First-principles data

Experimentally, CaTiO3 (Pnma) has a volume of 11.17 Å³/atom (298 K, diffraction). cubic CaTiO3 (Pm-3m) was studied in rSCAN, where its volume per atom equals 11.4 A^3/atom.
In experiments on unstrained Sb2SeTe2 (R-3m), the volume is 30.32 Å³/atom (302 K, diffraction). Within PBEsol, Sb2SeTe2 (C2/m) (+1.5% biaxial strain in the (001) plane) is found to have a volume per atom of 30.3 A^3/atom.
Ga₃AlPAs₃ (Amm2) (+0.8% [010] uniaxial strain) was studied in PBE, where its volume per atom equals 23.1 A^3/atom.
Zn₅S₄Se (R3m) was studied in PBEsol, where its volume per atom equals 19.8 A^3/atom.
Within Tersoff (force field), Si₇C₃ (Imm2) (remark: doubtful: it relaxed to a cell whose proportions differ from the given one's by over 8%) is found to have a volume per atom of 13.7 A^3/atom.
Within PBEsol, the Fe-Co compound Fe₂Co (Fmmm) ((010) in-plane biaxial strain of -1.5%) is found to have a volume per atom of 10.7 A^3/atom.
Within GFN1-xTB (tight binding), Ti₄NbN₅ (titanium niobium nitride) (C2/m) ((010) in-plane biaxial strain of +2%) is found to have a volume per atom of 8.8 A^3/atom.
niobium phosphide (F4̄3m) was studied in PBEsol, where its volume per atom equals 21.1 A^3/atom.
Within PBEsol, cobalt aluminide (P6₃/mmc) (AFM stacking of FM (0001) layers) is found to have a volume per atom of 12.0 A^3/atom.
TiMoN (titanium molybdenum nitride) (I4₁md) was studied in SevenNet-l3i5 (machine-learned potential), where its volume per atom equals 12.2 A^3/atom.
In₂SeS (P6̄m2) was studied in PBE+D3(BJ), where its volume per atom equals 27.8 A^3/atom.
Within LDA, Mo₂SeTe₃ (Pm) ((001) in-plane biaxial strain of +1%) is found to have a volume per atom of 23.8 A^3/atom.
Within SevenNet-l3i5 (machine-learned potential), SnSi₃ (tin silicide) (Fmm2) is found to have a volume per atom of 25.0 A^3/atom.
Co5Ag2Cu (P3m1) (-0.75% biaxial strain in the (0001) plane) was studied in PBEsol, where its volume per atom equals 12.1 A^3/atom.
Within PBE, Cd2OSe (R-3m) is found to have a volume per atom of 18.3 A^3/atom.
Within AM05, the Fe-Ni compound FeNi₂ (Fd3̄m) is found to have a volume per atom of 11.1 A^3/atom.
As measured, MgO (Fm-3m) has a volume of 9.33 Å³/atom (diffraction). magnesium oxide (F4̄3m) was studied in PBE, where its volume per atom equals 12.4 A^3/atom.
Within PET-OMAD-S (machine-learned potential), In2Ga2Sb3P (R3m) (+1.5% uniaxial strain along [11-20]) is found to have a volume per atom of 29.3 A^3/atom.
Within PBE, Hf₂ZrTiO₈ (hafnium zirconium titanium oxide) (P2) (-0.8% [001] uniaxial strain) is found to have a volume per atom of 13.6 A^3/atom.
RbCaI₃ (rubidium calcium iodide) (Pnma) was studied in PBEsol, where its volume per atom equals 40.4 A^3/atom.
Within PET-MAD-S 1.6+D3(BJ) (machine-learned potential), SnSiO₄ (P2) ((001) in-plane biaxial strain of +2%) is found to have a volume per atom of 15.0 A^3/atom.
Experiment gives Ti (P63/mmc) a volume of 17.66 Å³/atom (diffraction). hexagonal close-packed titanium was studied in EAM (force field), where its volume per atom equals 17.9 A^3/atom.
SrMgVO4 (I4mm) (at 5 GPa) was studied in PBE, where its volume per atom equals 11.8 A^3/atom.
As measured, ZnTe (F-43m) has a volume of 28.22 Å³/atom (diffraction). Within PET-MAD-S 1.6+D3(BJ) (machine-learned potential), zinc telluride (P6₃mc) is found to have a volume per atom of 28.0 A^3/atom.